Simulation summary

According to MACE-MPA-0 (machine-learned potential), SnInAgTe4 (space group No. 82) has a heat of formation of -0.26 eV/atom.
At the r²SCAN+SOC level, A15 IrTi3 (space group No. 223) shows a volume of 15.6 Å^3/atom. Measurements on it find a volume of 15.64 Å³/atom (diffraction).
According to r2SCAN meta-GGA, Heusler GaMnCo2 (space group No. 225) (+3.6% biaxial strain in the (001) plane, other dimensions held) has an electronic DOS in a window of about ±0.2 eV centered on the Fermi energy of 0.852 states/eV per atom, a ⟨v_F⟩ of 2.250 10⁵ m/s, a spin polarization near E_F of -11.94 % and a max. atomic spin moment m_s of 3.010 Bohr magnetons. Measurements on unstrained GaMnCo2 (L21, Fm-3m) find an ordered moment of 3 μB (for Mn).
According to HSE06 hybrid DFT, Al3In2NP4 (space group No. 160) has a calculated lowest direct bandgap of 0.461 eV.
According to HSE06 hybrid DFT, LaMg2Lu (space group No. 225) has an electronic DOS in a window of about ±0.2 eV centered on the Fermi energy of 0.776 states/eV per atom and a ⟨v_F⟩ of 4.613 10⁵ m/s.
At the r2SCAN meta-GGA level, NbGe2 (space group Pnma) shows a Θ_D (elastic) of 437.6 K.
According to PET-OMAD-S (machine-learned potential), CuCsSe (space group No. 194) has a volume of 27.2 Å^3/atom.
At the DFT (PBEsol) level, TiTa2Sr3O9 (space group No. 164) (-1.6% uniaxial strain along [11-20]) shows a volume of 12.5 Å^3/atom.